DFT (r2SCAN) predicts that CaMgCo2Si2 (P-3m1) has a volume per atom of 16.1 Å³/atom.
DFT (r2SCAN) predicts that Fe2Co2Pd4As3P (Fmm2) has a volume per atom of 13.5 Å³/atom.
DFT (r2SCAN) predicts that Rh2Ag3 (R-3m) (at 4 GPa) has a lattice parameter along the a axis of 2.771 Å, a unit-cell parameter c of 34.66 Å, a density of 11.44 g/cm³, an average distance from each atom to its closest neighbor of 2.707 Å and an Ag-site bond length averaged over the 12 nearest neighbours of 2.822 Å.
DFT (PBEsol) predicts that trigonal RbMgBiCl6 (P312) has an electron effective mass m* of 1.20 mₑ.
optPBE-vdW predicts that cubic Au2CoSn (F-43m) has a magnetic moment per atom of 0.33 μB per atom.
rev-vdW-DF2 gives monoclinic SrPbSCl2 (P2/m) a volume per atom of 29.7 Å³/atom.
SCAN+rVV10 predicts that Cs3In3P2 (R-3m) (remark: doubtful: the average over energy may be far from the value at the Fermi level itself, and can even change the other way) has a near-Fermi-level density of states (DOS, window half-width ≈ 0.2 eV) of 1.127 states/eV per atom.
r2SCAN-L gives tetragonal NiAgIr6 (P4/mmm) a near-Fermi-level density of states (DOS, window half-width ≈ 0.2 eV) of 1.244 states/eV per atom, an electron spin polarization in an energy window around EF of -23.17 % and a max. atomic spin moment ms of 0.905 Bohr magnetons.
MACE-MPA-0 (machine-learned potential) gives monoclinic InAu2SnBi (C2/m) (remark: without LO-TO splitting) an ω_max(Γ) of 139 cm^-1.
DFT (LDA) predicts that monoclinic calcium metaniobate (CaNb2O6) (C2/m) (remark: doubtful: it includes the strain energy of another functional's geometry) has an enthalpy of formation of -3.20 eV atom⁻¹. Measurements on CaNb2O6 (Pbcn) find a formation enthalpy of -2664 kJ/mol, or -3.068 eV/atom (powder, 298.15 K).
PET-OMat-S (machine-learned potential) predicts that rhombohedral PdHg6 (R-3m) has a stiffness matrix element C44 of 0.84 GPa, a Poisson's ratio from the Hill-averaged bulk and shear moduli of 0.417, a vL (polycrystal) of 1.158 km s⁻¹, an aggregate shear-wave velocity VS of 0.438 km s⁻¹ and an elastic Debye temperature θD of 47.01 K.
WC gives HfAlS2 (R-3m) (remark: doubtful: it includes the strain energy of another functional's geometry) an enthalpy of formation of -1.03 eV atom⁻¹.
DFT (PBEsol) predicts that triclinic copper metavanadate (CuV2O6) (P-1) (biaxial ε∥ = -2.4%, (001) plane) has a computed bandgap of 0.49 eV.
hybrid DFT (HSE06) predicts that IrNi5 (P-62m) (-1.5% biaxial strain in the (0001) plane) has a computed bandgap of 0.00 eV.
optB88-vdW predicts that NaSbO3 (Cmcm) (+2% uniaxial strain along [010]) has a computed bandgap of 0.99 eV. In experiments on unstrained NaSbO3 (ilmenite, R-3), the band gap is 3.6 eV.
HSE12s predicts that Sc2TiN3 (Cmcm) (remark: doubtful: it includes the strain energy of another functional's geometry) has a total-energy difference E − E(ordered I4/mmm) of 1.508 meV/atom.
hybrid DFT (HSE06) gives trigonal BaIrSiO6 (P312) (with the lattice vectors of BaIrGeO6) (remark: doubtful) a computed bandgap of 0.92 eV.
r2SCAN50+SOC gives C9H8INO2S (P-1) (at 1.5 GPa) a computed smallest valence-to-conduction band gap at the same k-point of 6.035 eV.
MS0 predicts that trigonal Cs2NaVI6 (P-3m1) (remark: doubtful: the average over energy may be far from the value at the Fermi level itself, and can even change the other way) has a near-Fermi-level density of states (DOS, window half-width ≈ 0.2 eV) of 0.527 states/eV per atom.
DFT (LDA) predicts that monoclinic C16H6S6 (C2/c) (at 3 GPa) has a hole effective mass (harmonic mean over directions) of 0.960 mₑ.
PET-OMat-S (machine-learned potential) gives trigonal AuCuIn2Bi4 (P3m1) (biaxial ε∥ = +1%, (0001) plane) a volume per atom of 28.7 Å³/atom.
RS-DDH predicts that YBrClI (P-1) (-0.5% uniaxial strain along [010]) has a computed bandgap of 4.19 eV.
PET-OMat-S (machine-learned potential) predicts that hexagonal Co4NiCu (P-6) has a volume per atom of 11.0 Å³/atom.
DFT (r2SCAN) gives monoclinic K2In2S3Te (C2) (biaxial ε∥ = +1%, (010) plane) a volume per atom of 32.4 Å³/atom.
hybrid DFT (HSE06) predicts that ErZnSn (P63/mmc) has a near-Fermi-level density of states (DOS, window half-width ≈ 0.2 eV) of 0.390 states/eV per atom, an electron spin polarization in an energy window around EF of -7.65 % and a max. atomic spin moment ms of 3.035 Bohr magnetons.
DFT (PBEsol) gives monoclinic Ga2Al4P5As (Cm) (biaxial ε∥ = +1%, (001) plane) an electron effective mass m* of 0.34 mₑ.
DFT (PBEsol) gives tetragonal Pd8CoCuIn6 (I4/mmm) a magnetic moment per atom of 0.11 μB per atom.
DFT (PBEsol) gives hexagonal Ba2PtIrSb2 (P-6m2) a density of 8.786 g/cm³, an average distance from each atom to its closest neighbor of 2.918 Å, a lattice parameter along the a axis of 4.496 Å, a unit-cell parameter c of 9.777 Å and an Ir-site bond length averaged over the 3 nearest neighbours of 2.596 Å.
LAK predicts that trigonal BeZn5Te6 (P3m1) has a computed smallest valence-to-conduction band gap at the same k-point of 2.214 eV.
SevenNet-l3i5 (machine-learned potential) predicts that Pt4Ag3 (I4/mmm) has an incompressibility of 179 GPa.
DFT (PBEsol) gives Ni2Pd4Ge3 (Amm2) (+1% biaxial strain in the (001) plane) a volume per atom of 13.9 Å³/atom.
rev-vdW-DF2 gives monoclinic SnZnO2 (P2_1/m) an electron effective mass m* of 0.43 mₑ.